Computed values

1. CdS in R3m, (11-20) surface, 8.2 Å film: PET-OMAD-S+D3(BJ) (machine-learned potential) surface energy 0.62 J/m2
2. Tl₂ZrBr₆ in R3̄, substitutional Cd on the Tl site (CdTl), 1 in every 8 substituted: optB86b-vdW net spin magnetic moment per cell 0.997 μB, max. atomic spin moment ms 0.264 μB
3. Ca₂PbI₆ in P3̄1m, neutral interstitial O atom (Oᵢ), relative to the pure elements, supercell of 27 atoms: HSE06+D3(BJ) (remark: doubtful: it includes the strain energy of another functional's geometry) ΔEf -0.40 eV
4. Ruddlesden-Popper Ba₂SnO₄ in I4/mmm: DSH+SOC calculated largest Eg near the Fermi energy 5.755 eV, calculated gap between the highest occupied and lowest unoccupied levels 5.755 eV
5. InGaSe2 in Pmma: r2SCAN+D3(BJ) unit-cell edge length a 16.69 angstrom, length of lattice vector b 3.886 angstrom, c-axis lattice parameter 6.766 angstrom
6. ScAlO3 in P21/m: GGA-PBEsol (remark: doubtful) directionally averaged hole effective mass (harmonic mean) 2.296 m₀
7. KNaSmNbO5 in P4/nmm, neutral Na-on-K antisite, 36-atom cell: r2SCAN meta-GGA (remark: doubtful: the cells may be in different spin or electronic states, so their differences needn't come from the stated change) max. atomic spin moment ms 4.979 μB
8. K2NaInAs2 in C2/c, neutral Na interstitial, 24-atom cell, from the pure elements: PET-OMat-S (machine-learned potential) ΔEf 0.82 eV
9. ordered Mg₀.₂₅Cd₀.₃₇₅Zn₀.₃₇₅S in Pm: DFT-LDA calculated largest Eg near the Fermi energy 1.431 eV, calculated gap between the highest occupied and lowest unoccupied levels 1.431 eV
10. Tl₂PdCuF₆ in I4/mmm: PBEsol+DMFT largest local d moment surviving at long times in the paramagnet 1.815 μB, largest equal-time local magnetic moment of any d shell 1.861 μB
11. bcc Cr: r2SCAN+rVV10 cell volume per atom 11.2 Å³/atom [lab value: volume 11.99 Å³/atom (diffraction)]
12. TaPt in Pmma, (100) surface, 11.5 Å film: SevenNet-0 (machine-learned potential) surface energy 1.72 J/m2
13. ordered LaPdAl₁.₅Ga₀.₅Ge in C2: SevenNet-0 (machine-learned potential) E_form -0.73 eV per atom
14. Mo₂CSi in P6̄m2, substitutional vanadium on the Mo site, 1 in every 18 substituted: GGA-PBEsol electronic DOS in a window of about ±0.4 eV centered on the Fermi energy 0.541 states/eV per atom
15. PuSb in Fm-3m: r2SCAN meta-GGA cell volume per atom 31.6 Å³/atom [lab value: volume 30.39 Å³/atom (diffraction)]
16. Pt₄Ni₅ in I4/mmm, (100)-oriented surface, 15.6-Å-thick slab: r2SCAN meta-GGA WF 4.77 eV
17. TiCl₃ in C2/c, sheet, N = 2 layers: r2SCAN+D3(BJ) mean NN distance 2.413 angstrom, z_max − z_min of the atomic positions 8.649 angstrom, average layer-to-layer distance 5.852 angstrom
18. Mg₂Cd₄SeTe₅ in P3m1, substitutional I on the Te site (ITe) (site 1 of 5), 1 in every 15 substituted: TPSSh (remark: doubtful) net spin magnetic moment per cell 0.000 μB, max. atomic spin moment ms 0.000 μB
19. Sr₂AuIn₃ in Cm, (010)-oriented surface, 4.9-Å-thick slab: r2SCAN+SOC calculated band-gap energy 0.00 eV
20. LaIrSbO in P4/nmm, (101) surface, 7.6 Å film: GGA-PBEsol WF 3.75 eV
21. Cd₆HgTe₇ in R3m, neutral vacancy on the Cd sublattice (VCd) (site 6 of 6), relative to the pure elements, supercell of 42 atoms: r2SCAN meta-GGA ΔEf 2.79 eV
22. Ga3AlAs4 in R3m, neutral Al vacancy (site 1 of 2), 48-atom cell, from the pure elements: PET-OMAD-S (machine-learned potential) ΔEf 3.50 eV
23. Ba5Nb4O15 in P-3m1, Ca substituting for Nb (3-fold site), 1 in 4: LDA+U net spin magnetic moment per cell 3 μB, max. atomic spin moment ms 0.952 μB
24. RuCo₂Cu₂Al₅ in Amm2: SevenNet-l3i5 (machine-learned potential) elastic Debye temperature θD 394.9 K
25. La₂Pd₄GeAs₃ in C222, substitutional P on the As site (PAs) (5-fold site), 1 in every 9 substituted: r2SCAN+SOC electronic DOS in a window of about ±0.4 eV centered on the Fermi energy 0.406 states/eV per atom
26. Hf2S in P63/mmc, Au substituting for Hf, 1 in 16: SG4 electronic DOS in a window of about ±0.4 eV centered on the Fermi energy 0.483 states/eV per atom
27. Ca₄ZnSn₂ in R3̄m, substitutional As on the Sn site (AsSn), 1 in every 8 substituted: r2SCAN meta-GGA unit-cell edge length a 5.287 angstrom, c-axis lattice parameter 25.90 angstrom, average of the 8 shortest interatomic distances from the doping site 3.158 angstrom, ΔV/V (per-atom volumes) -2.456 %
28. Ta₃MoS₇Se in R3m, neutral Mo-on-Ta antisite defect (MoTa) (site 2 of 3), 36-atom supercell: HSE06+D3(BJ) electronic DOS in a window of about ±0.4 eV centered on the Fermi energy 0.403 states/eV per atom
29. In₂GeSTe₂ in I4mm: r2SCAN meta-GGA electronic DOS in a window of about ±0.2 eV centered on the Fermi energy 0.442 states/eV per atom
30. VNbO₄ in Pbcn, substitutional Mg on the vanadium site (Mg(V)), 1 in every 8 substituted: r2SCAN meta-GGA substitutional energy -0.61 eV
31. Nb3Cr in Fm-3m: r2SCAN-L electronic DOS in a window of about ±0.4 eV centered on the Fermi energy 1.258 states/eV per atom
32. V4FeGe3 in I4/mcm, (101) surface, 8.5 Å film: r2SCAN meta-GGA (remark: doubtful) WF 4.50 eV